Computed values

Crystal & Symmetry & Case & lab value & Method & Remark & Atomic volume [Å³ per atom] \\
\hline
Bi3Sb2S & P-3m1 & - & - & LDA & - & 28.6 \\
CeHCl2 & P63/mmc & - & - & r2SCAN+D3(BJ) & doubtful: the cell isn't fully relaxed & 21.9 \\
monoclinic Zr3CaSr2N6 & C2/m, #12 & - & - & PBEsol & - & 13.9 \\
Mg3La & P63/mmc & - & Mg3La (Fm-3m): volume 26.29 Å³/atom (diffraction) & rev-vdW-DF2 & - & 27.9 \\
monoclinic Ru2Ta2CN & Pm, #6 & - & - & vdW-DF2 & - & 13.8 \\
cubic ZnTlF3 & Pm-3m, #221 & - & - & PET-MAD-S 1.6 (machine-learned potential) & - & 14.0 \\
hexagonal WMoSe2Te2 & P-6m2, #187 & - & - & r2SCAN+rVV10 & - & 23.0 \\
MgCdSi2P4 & I-4 & -1.2% biaxial strain in the (001) plane & - & PBEsol & - & 20.6 \\
orthorhombic AlZnZr2 & Cmmm, #65 & - & - & MS-PBEl & - & 18.8 \\
rhombohedral PdRhO2 & R-3m, #166 & - & - & vdW-DF3-opt1 & - & 11.9 \\
TaCoNi & Imma & - & - & SevenNet-l3i5 (machine-learned potential) & - & 12.7 \\
Rb4IrO4 & C2/m & - & - & r2SCANh & - & 21.3 \\
tetragonal Ag2ScSi2 & I4/mmm, #139 & - & - & PBEsol & - & 17.0 \\
cubic GaCuAgIr & F-43m, #216 & - & - & PBEsol & - & 13.9 \\
Mn3CoSn8 & P422 & - & - & HSEsol & - & 20.8 \\
tetragonal Ir2BaSb2 & I4/mmm, #139 & - & - & r2SCAN & - & 25.0 \\
monoclinic Sn2HfO6 & Cm, #8 & - & - & PBEsol & - & 13.1 \\
tetragonal Al2InP3 & I-4m2, #119 & under 8 GPa pressure & - & r2SCAN & - & 20.4 \\
hexagonal InRh3CaGe & P-6m2, #187 & - & - & optB88-vdW & - & 18.9 \\
hexagonal ZrK2H6 & P-62m, #189 & - & - & PET-OMat-S+D3(BJ) (machine-learned potential) & - & 12.5 \\
EuC2 & I4/mmm & +1% biaxial strain in the (001) plane & unstrained EuC2 (C2/c): volume 18.70 Å³/atom (298 K, diffraction) & PBEsol & - & 15.8 \\
rhombohedral ordered InSe0.75S0.25 & R3m, #160 & under 2 GPa pressure & - & r2SCAN+D3(BJ) & - & 27.0 \\
Sn5SSe2Te2 & R3m & - & - & PBEsol & - & 27.5 \\
monoclinic Zn2HgCdS4 & Cm, #8 & uniaxial strain ε = -1.5% along [010] & - & r2SCAN & - & 22.3 \\
orthorhombic Co2Mo & Cmcm, #63 & - & - & MACE-MPA-0 (machine-learned potential) & - & 12.1 \\
orthorhombic Tl2H2IBr3 & Fmm2, #42 & - & - & rVV10 & - & 29.3 \\
orthorhombic ordered Sn1.5Si1.5Pb & Amm2, #38 & under 1 GPa pressure & - & PBEsol & - & 29.5 \\
Cs2KAc3Te6 & C2/m & - & - & r2SCAN+D3(BJ) & - & 44.4 \\
rhombohedral ordered AlAs0.8Sb0.2 & R3m, #160 & - & - & r2SCAN & - & 24.1 \\
wurtzite SiGe & P63mc & - & - & r2SCAN & - & 21.3 \\
CoGa2Se4 & I-42m & +1.5% biaxial strain in the (001) plane & - & r2SCAN+rVV10 & - & 23.6 \\
cubic NiMnTaTi & F-43m, #216 & - & - & PBEsol & - & 13.4 \\